First-principles data

Hf2ZrNbN4 (Pmmm) by vdW-DF-cx (remark: doubtful: it includes the strain energy of another functional's geometry) => ΔHf -1.99 eV/atom
Sn3CdSr2 (Cm) by r2SCAN meta-GGA => electron-phonon coupling parameter 0.437, electron mean free path λ (300 K) 5.157 nm
RuV5Si2 (P-4m2), constrained to the V5RuGe2 lattice by r2SCAN meta-GGA => near-Fermi-level density of states (DOS, window half-width ≈ 0.2 eV) 0.504 states/eV per atom
ordered Sc0.6In0.4N (C2/m) by DFT (PBEsol) => Debye characteristic temperature from elastic data 644.4 K
Ta2Hf2CN2 (Imm2) by r²SCAN+SOC => theoretical VBM–CBM gap 0.00 eV
ordered SrMg0.5Zn0.5 (P4/mmm) by HSE06 hybrid DFT => ΔHf -0.08 eV/atom
Al3FeMn2 (P4/mmm), under +6.75% shear between [001] and [110] by PBEsol+SOC => magnetic moment 0.69 μB per atom
Zn3PbSSe3 (P3m1), constrained to the CdZn3SSe3 lattice by HSE06 hybrid DFT => theoretical VBM–CBM gap 1.63 eV
Mg2PH (R-3m) by SCAN => ΔHf -0.55 eV/atom
CrBiO3 (R-3c) by r2SCAN meta-GGA (remark: not the ground state) => volume per atom 11.6 A^3/atom; vs experiment: CrBiO3 (C2/c): volume 11.77 Å³/atom (80 K, diffraction)
alpha-PbO2 (Pbcn), +1% uniaxial strain along [100] by r2SCAN meta-GGA => largest O–ligand distance in the first coordination shell 2.240 Å, mean transverse normal strain -0.456 %
Co3Cr (Pm-3m) by PBEsol+DMFT => maximum PM-phase persistent d-shell moment 0.554 μ_B, maximum short-time (τ = 0) d-shell moment 2.106 μ_B, quasiparticle mass renormalisation 1.574
Bi2NiLa (P4/nmm) by TASK => near-Fermi-level density of states (DOS, window half-width ≈ 0.2 eV) 0.628 states/eV per atom
PdK2H6 (Fm-3m) by r²SCAN+D3(BJ)-ATM (remark: without LO-TO splitting) => highest Γ-point phonon frequency 1980 cm⁻¹
ordered InP0.8Sb0.2 (I-4), constrained to the In5As4Sb lattice by DFT (PBEsol) => frequency of the lowest Γ-point optical mode (negative values denote imaginary frequencies) 62.02 cm⁻¹
Ga4MgAgLa (P4/mmm) by r2SCAN meta-GGA => density ρ 6.134 g/cm3, average nearest-neighbor distance ⟨dNN⟩ 2.816 Å, unit-cell parameter a 4.630 Å, cell length c 6.946 Å, avg. NN distance at the Ga site (11 neighbors) 3.066 Å
YRbSTe (R3m) by HISS => frequency of the lowest Γ-point optical mode (negative values denote imaginary frequencies) 68.65 cm⁻¹
LiScAuTl (F-43m) by mBJ (remark: doubtful: the gap is so narrow that the bands may be inverted) => conduction-band effective mass 0.68 m_e
ordered Rb2PdSe1.5S0.5 (Cm) by r²SCAN+D3(BJ) (remark: doubtful: it includes the strain energy of another functional's geometry) => ΔHf -1.07 eV/atom
PtBaAs2O8 (C2/m) by HSE06 hybrid DFT => theoretical direct band gap 3.522 eV
PdSrSiGe2 (Fmm2) by TPSS => near-Fermi-level density of states (DOS, window half-width ≈ 0.4 eV) 0.342 states/eV per atom
In3GaAs2Sb2 (Cm) by r²SCAN+SOC => ΔHf -0.30 eV/atom
CaMgZn2Al (I-4m2) by r2SCAN meta-GGA (remark: doubtful: two programs disagree under PBEsol) => average nearest-neighbor distance ⟨dNN⟩ 2.697 Å, cell length c 11.23 Å
YZnGa3 (I4mm) by PET-OMAD-S (machine-learned potential) => volume per atom 18.1 A^3/atom
ordered ScP0.25Sb0.75 (Cmmm) by r2SCAN meta-GGA (remark: without LO-TO splitting) => highest Γ-point phonon frequency 274 cm⁻¹
RuIr2Zn6Pd3 (Cmmm) by r2SCAN meta-GGA => density ρ 12.12 g/cm3, average nearest-neighbor distance ⟨dNN⟩ 2.595 Å, unit-cell parameter a 4.262 Å, unit-cell parameter b 12.79 Å, cell length c 6.019 Å, mean Ir–neighbor distance (8 nearest neighbors) 2.590 Å
BiCu2LiS4 (I-42m) by HSE06 hybrid DFT => frequency of the lowest Γ-point optical mode (negative values denote imaginary frequencies) 69.08 cm⁻¹
YRu2In2C (P4/mmm) by SevenNet-0 (machine-learned potential) => arithmetic mean of the Voigt and Reuss shear moduli 34.08 GPa, Young's modulus (Voigt–Reuss–Hill average) 93.08 GPa, elastic tensor component C11 215.9 GPa, elastic tensor component C12 119.0 GPa, elastic tensor component C13 91.57 GPa, elastic tensor component C33 106.2 GPa
Zn2Ge2Bi3As (C2) by r2SCAN meta-GGA => theoretical VBM–CBM gap 0.00 eV
Au2YBa (P4/mmm) by HSE06 hybrid DFT => ΔHf -0.75 eV/atom
K2RbFrOI2 (I4mm) by SCAN+rVV10 => volume per atom 38.4 A^3/atom
Zn2SiO4 (Pbam) by r2SCAN meta-GGA (remark: without LO-TO splitting) => highest Γ-point phonon frequency 818 cm⁻¹